At the DFT-r2SCAN level, NaTaSe2 in P63/mmc shows a calculated density of 7.45 g/cc, a ΔE vs. competing phases of -10 meV/atom and an E_coh of 4.62 eV per atom.

According to DFT-r2SCAN, Ti₂CeO₆ in C2/c has a mean atomic volume of 11.8 Å³/atom. As measured, Ti2CeO6 (C2/c) has a volume of 12.28 Å³/atom (diffraction).

At the r2SCAN+rVV10 level, BOF in P4₂/m shows a mean atomic volume of 8.7 Å³/atom.

At the r2SCAN+rVV10 level, WOF₃ in P4₂/mnm shows a calculated density of 6.78 g/cc, a ΔE vs. competing phases of 117 meV/atom and an E_coh of 5.36 eV per atom.

At the r2SCAN+U level, mullite-type Mn₂BiO₅ shows a largest atomic magnetic moment of 3.32 Bohr magnetons and a μ_0M_s of 0.87 T.

According to DFT-r2SCAN, pavonite (Bi₃AgS₅) has a calculated density of 6.60 g/cc, a ΔE vs. competing phases of -3 meV/atom and an E_coh of 3.10 eV per atom. Measurements on Bi3AgS5 (C2/m) find a density of 6.72 g/cm³ (calculated from measured unit cell, X-ray density).

According to DFT-r2SCAN, CuAgGdI₅ in C2 has a mean atomic volume of 37.7 Å³/atom.

At the PBEsol+DMFT at 600 K, paramagnetic level, RuMnBr₅ in Cm (double counting: following, kelvin: 600) shows a paramagnetic DMFT band gap of 0.4 eV, a largest PM-state long-lived site magnetic moment along one axis calculated with DMFT of 4.8 Bohr magnetons and a maximum root-mean-square z component of the instantaneous local moment in DMFT of 4.86 Bohr magnetons.

According to DFT-r2SCAN, TlCa₃As in Cmcm has a calculated density of 4.67 g/cc, an E_coh of 3.06 eV per atom and a D(E_F) of 0.216 per eV per atom.

At the DFT-HSE06 level, OsAsTe in P2₁/c shows a calculated lowest direct bandgap of 1.61 eV.

According to DFT-PBE, BeWB in Pnma has a shear modulus μ of 174.5 GPa and a tensile modulus of 429 GPa.

According to r2SCAN+rVV10, BaSn in Cmcm has a formation energy of -0.87 eV per atom.

According to DFT-PBE, Ba2MnTeO6 in Fm-3m has a largest atomic magnetic moment of 3.73 Bohr magnetons, a μ_0M_s of 0.00 T, an absolute DOS spin polarization at E_F of 0.0 % and a FM stabilisation energy against the most favourable competing order of -129 meV per magnetic atom. In the lab, it shows an ordered moment of 4.34 μB (for Mn, 2.1 K, neutron powder diffraction).

According to HSEsol, NaAs in P2₁/c has a mean atomic volume of 23.0 Å³/atom.

At the a learned potential, on a structure that the potential relaxed and DFT didn't level, Ti2Fe2Ru2SnSb in R-3m shows a volume after relaxation with a machine-learning interatomic potential instead of DFT of 14.48 Å³/atom, a MLIP formation energy (MLIP-relaxed structure, no DFT relaxation) of -0.397 eV per atom and a MLIP energy above competing phases (MLIP-relaxed structure, no DFT relaxation) of 82 meV/atom.

According to DFT-r2SCAN, Ir₂SrGe in R3̄m has a mean atomic volume of 18.4 Å³/atom.

At the DFT-r2SCAN level, Li2BiO3 in C2 shows a formation energy of -1.60 eV per atom.

According to DFT-r2SCAN, V₂AgCs₂O₇ in Imm2 has a magnetic moment per atom of 0.00 μ_B/atom.

According to r2SCAN+U+rVV10, MnTcO3 in R-3 has a mean atomic volume of 11.2 Å³/atom.

At the DFT-PBE level, FePS in P2₁3 shows a magnetic moment per atom of 0.33 μ_B/atom.

At the DFT-HSE06 level, Cd₂RaI₄F₂ in R3̄m shows a calculated lowest direct bandgap of 3.57 eV.

At the r2SCAN+rVV10 level, RuV₂ in I4/mmm shows a mean atomic volume of 13.1 Å³/atom.

At the DFT-r2SCAN level, TiB₂ in Cmmm shows a shear modulus μ of 275 GPa and a tensile modulus of 614 GPa. In the lab, TiB2 (P6/mmm) shows a shear modulus of 241 GPa (ceramic, ultrasonic velocity) and a Young's modulus of 570 GPa (ceramic, 298 K).

At the r2SCAN+rVV10 level, La₂C₃N₆ in C2/m shows a shear modulus μ of 29 GPa and a tensile modulus of 80 GPa.

At the DFT-r2SCAN level, SnPd₂Th₂ in C2/c shows a calculated energy gap of 0.00 eV.

According to DFT-HSE06, Bi2O2S in Amm2 has a calculated lowest direct bandgap of 2.58 eV.

At the DFT-PBEsol level, Dy2SiTe in R3m shows a formation energy of -1.08 eV per atom.

At the r2SCAN linear response level, Fe₂BaS₃ in Amm2 shows a Curie-Weiss temperature from linear response of -10 K.

According to BEEF-vdW, EuCaNH in P6₃mc (remark: the magnetic order is undecided) has a largest atomic magnetic moment of 6.61 Bohr magnetons, a μ_0M_s of 1.19 T and a FM stabilisation energy against the most favourable competing order of 1 meV per magnetic atom.

According to DFT-r2SCAN, BiPbLi₇ in P3m1 (spin polarization neglected) has a shear modulus μ of 22 GPa and a tensile modulus of 51 GPa.

According to DFT-r2SCAN, Ba2LuBiO6 in C2/m has a calculated density of 8.09 g/cc, a ΔE vs. competing phases of -98 meV/atom and an E_coh of 5.45 eV per atom.

According to r2SCAN+rVV10, tetragonal LiYO2 in I41/amd has a calculated density of 4.21 g/cc, a ΔE vs. competing phases of 34 meV/atom and an E_coh of 6.10 eV per atom. In experiments on LiYO2 (phase not stated), the density is 4.12 g/cm³.